At the SevenNet-l3i5 (machine-learned potential) level, ordered Zr0.25Ti0.75Si2 in Amm2, no. 38 shows an E_form of -0.60 eV atom⁻¹.

At the PBE level, ordered GaSb0.75As0.25 in Cm, no. 8 ((001) plane strained biaxially by +1%) shows a length of lattice vector a of 16.16 Å, a b lattice parameter of 4.352 Å, a lattice constant c of 7.423 Å, a mass per unit volume of 5.190 g/cm3, a mean nearest-neighbour distance of 2.606 Å and a min. Sb–1NN distance of 2.643 Å.

At the HSE06@PBE level, MoSeTe in R3m (+2.4% biaxial strain in the (0001) plane, other dimensions held) shows a calculated VBM–CBM gap of 0.94 eV.

According to LDA, a nanosheet of SnBiGaSe4 (remark: doubtful) has an electron affinity χ of 5.22 eV.

At the PBE level, NaTl-type NaIn shows a volume of 26.0 A^3/atom. Experiment gives it a volume of 24.63 Å³/atom (diffraction).

According to PBEsol, TaWMo2P4 in Pmm2 has an average DOS within approximately ±0.2 eV of the Fermi level of 0.440 states/eV per atom.

According to HSE06, wurtzite GaAs (in the AlAs lattice) has a calculated VBM–CBM gap of 1.05 eV. Measurements on unstrained GaAs (phase not stated) find a band gap of 1.43 eV (E0 gap).

At the HSE03 level, anatase TiO2 shows a calculated VBM–CBM gap of 3.30 eV. Experimentally, it has a band gap of 3.2 eV (anatase).

According to PBEsol, Ir2PtCuAl8 in C222, no. 21 has a volume of 15.5 A^3/atom.

At the PBE level, cubic perovskite NaTaO3 shows a mass per unit volume of 6.677 g/cm3, a mean nearest-neighbour distance of 2.150 Å, a length of lattice vector a of 3.972 Å and an average Na-site bond length (12 nearest neighbors) of 2.808 Å. In experiments on it, a = 3.89 Å (perovskite, cubic perovskite cell). In experiments on NaTaO3 (perovskite type, Pnma), the density is 7.119 g/cm³ (X-ray cell volume).

At the r2SCAN+rVV10 level, RuSi2 in Fm-3m, no. 225 shows a volume of 14.9 A^3/atom.

At the rev-vdW-DF2 level, MgP2TiSe6 in C2, no. 5 (remark: not the ground state) shows a calculated VBM–CBM gap of 0.00 eV.

According to PET-MAD-S 1.6 (machine-learned potential), ordered InP0.25As0.75 in Pmm2, no. 25 ((001) plane strained biaxially by +2.4%) has an E(ε) − E(0) of 6.706 meV atom⁻¹ and an average in-plane normal stress (+ tensile, − compressive) of 1.622 GPa.

At the r²SCAN level, a nanosheet of Bi3SbS6 (remark: doubtful) shows an electron affinity χ of 5.19 eV.

According to PBEsol, Fe2O3 in R-3c, no. 167 has a volume of 8.5 A^3/atom. As measured, Fe2O3 (C2/c) has a volume of 10.07 Å³/atom (293 K, diffraction).

According to PBE, Sr2HfSnO6 in Fm-3m, no. 225 (at 4 GPa) has a volume of 13.7 A^3/atom.

According to GFN1-xTB (tight binding), HfV4C3 in P6_3/mmc, no. 194 (remark: doubtful: it relaxed to a cell whose proportions differ from the given one's by over 8%) has a volume of 10.8 A^3/atom.

At the r²SCAN level, Sn2S3Te in C2 (at 1.5 GPa) shows a volume of 29.1 A^3/atom.

At the LAK level, Ca2InSb in Amm2, no. 38 shows an average DOS within approximately ±0.2 eV of the Fermi level of 0.594 states/eV per atom and an average vF of 3.647 10⁵ m/s.

At the MACE-MPA-0 (machine-learned potential) level, Pd in Fm-3m shows a bulk modulus B0 of 141 GPa. As measured, Pd (Fm-3m) has a bulk modulus of 193.06 GPa (cubic, 298 K).

At the revTPSS level, Pb2HfSnO6 in P4/mmm, no. 123 (at 5 GPa) shows a calculated VBM–CBM gap of 2.52 eV.

According to PBEsol, a nanosheet of MoS2 (biaxial in-plane strain ε = -2.4%) has an electron affinity χ of 4.02 eV.

According to RPBE+D3, Al2CTe in R3m, no. 160 has a calculated VBM–CBM gap of 0.00 eV.

According to PBEsol, Hf2SnGeO8 in Cmmm, no. 65 ((001) plane strained biaxially by +1%) has a minimum optical phonon frequency ω_min at the Γ point (imaginary modes negative) of 87.36 cm-1, an orientationally averaged electronic relative permittivity εr,∞ of 4.624 and a directionally averaged long-wavelength refractive index of 2.150.